| formula | symmetry | system | functional | remark | result | experiment |
|---|---|---|---|---|---|---|
| barium disulfide | C2/c | - | PBE | - | volume 30 Å³ per atom | volume = 29.04 Å³/atom (diffraction) |
| NbWAl10 | R-3 | -2% uniaxial strain along [0001] | r2SCAN | - | lattice constant a 4.970 Å; lattice constant c 25.82 Å; density 4.929 g/cm³; mean distance to the nearest neighbour 2.686 Å; shortest distance from Al to its first shell of neighbours 2.681 Å; longest distance from Al to its first shell of neighbours 2.947 Å | - |
| Sc2NAs | P3m1 | - | PET-OMat-S (machine-learned potential) | - | volume 20 Å³ per atom | - |
| ReSSe | - | 2D form | PBEsol | without LO-TO splitting | top optical phonon 379 cm⁻¹ | - |
| Mo5B6 | Cmmm | - | PBEsol | - | bulk modulus 328 GPa | - |
| PbSi5C3Ge3 | P3m1 | +2.25% uniaxial strain along [1-100] | r2SCAN | - | density of states within about 0.4 eV of the Fermi level 0.086 states/eV per atom | - |
| ordered In0.875Al0.125N | Pm | - | PBE | - | volume 15 Å³ per atom | - |
| GeSiN2O | Cm | +1% biaxial strain in the (001) plane | PBEsol | - | longest distance from N to its first shell of neighbours 1.839 Å; strain normal to the (001) plane -0.272 % | - |
| barium hexafluorostannate | R-3 | +1.5% biaxial strain in the (0001) plane | HSE06@PBE | - | calculated smallest direct gap 7.665 eV | - |
| TiRuIrAl | P4mm | +3% uniaxial strain along [001] | PBEsol | - | volume 14 Å³ per atom | - |
| AlBN2 | P-6m2 | - | rev-vdW-DF2 | - | energy of formation -0.5 eV per atom | - |
| ordered GaSe0.5S0.5 | P-6m2 | -0.5% biaxial strain in the (0001) plane | PBE+D3(BJ) | - | lattice constant a 3.663 Å; lattice constant c 15.66 Å; density 4.571 g/cm³; mean distance to the nearest neighbour 2.402 Å; shortest distance from S to its first shell of neighbours 2.363 Å; longest distance from S to its first shell of neighbours 2.363 Å | - |